Simulation summary

Al2 N1 P1 (P3m1) by DFT (PBEsol) => compression modulus 117 GPa
ordered In$_{0.75}$Ga$_{0.25}$Sb (P$\bar{4}$3m) by PET-OMAD-S (machine-learned potential) => compression modulus 42 GPa
AuInBi (P4/nmm) by DFT (PBEsol) => compression modulus 73 GPa
rock-salt barium monoselenide, biaxially strained by +0.75% in the (001) plane by DFT (PBEsol) => compression modulus 38 GPa; vs experiment: unstrained BaSe (Fm-3m): bulk modulus 43.4 GPa
GaAlP2 (P3m1), +1% uniaxial strain along [0001] by DFT (PBEsol) => compression modulus 83 GPa
hcp titanium by DFT (PBEsol) => compression modulus 119 GPa; vs experiment: bulk modulus 107.3 GPa (α (hcp), 298 K, derived from measured elastic constants)
rock-salt LiBr (Fm-3m), at 5 GPa by DFT (PBE) => compression modulus 46 GPa; vs experiment: LiBr (rock salt, Fm-3m) at ambient pressure: bulk modulus 23.83 GPa (300 K, isothermal, from single-crystal elastic constants, ultrasonic pulse)
Mg1 Pb2 S2 Se1 (I4/mmm) by DFT (PBEsol) => compression modulus 57 GPa
Mo1 Si2 Zr1 (R$\bar{3}$m) by r2SCAN meta-GGA => compression modulus 146 GPa
beryllium tungstate (BeWO$_4$) (F$\bar{4}$3m) by DFT (PBEsol) => compression modulus 87 GPa
tantalum monophosphide (TaP) (P$\bar{6}$m2) by PET-OMAD-S (machine-learned potential) => compression modulus 198 GPa; vs experiment: TaP (I41md): bulk modulus 225 GPa (synchrotron XRD in a diamond anvil cell)
Heusler LiPd$_2$Ge by DFT-LDA => compression modulus 156 GPa
Al (Fm-3m) by DFT (PBE) => compression modulus 79 GPa; vs experiment: bulk modulus 72.2 GPa (fcc, 298 K)
ordered Sc$_{0.5}$Al$_{0.5}$N (P4/mmm) by DFT (PBEsol) => compression modulus 227 GPa
defect chalcopyrite cadmium gallium sulfide (I$\bar{4}$), under 6 GPa pressure by PET-OMAD-S (machine-learned potential) => compression modulus 66 GPa
fluorite-type platinum dialuminide by DFT (PBEsol) => compression modulus 140 GPa
Au1 In2 (Fm$\bar{3}$m), under 2 GPa pressure by DFT (PBEsol) => compression modulus 83 GPa
pyrite-type copper diselenide by PET-OMAD-S (machine-learned potential) => compression modulus 77 GPa
NaCl-type tin monoarsenide by DFT (PBEsol) => compression modulus 75 GPa
C2 Ti1 V1 (P$\bar{4}$m2) by DFT (PBEsol) => compression modulus 198 GPa
B3 In1 N4 (P$\bar{4}$3m) by GFN1-xTB (tight binding) => compression modulus 249 GPa
As1 Ca2 (I4/mmm) by DFT (PBEsol) => compression modulus 41 GPa
HfTiSi4 (F222) by r2SCAN meta-GGA => compression modulus 143 GPa
Al2 As1 Ga1 P2 (Cm) by DFT (PBEsol) => compression modulus 81 GPa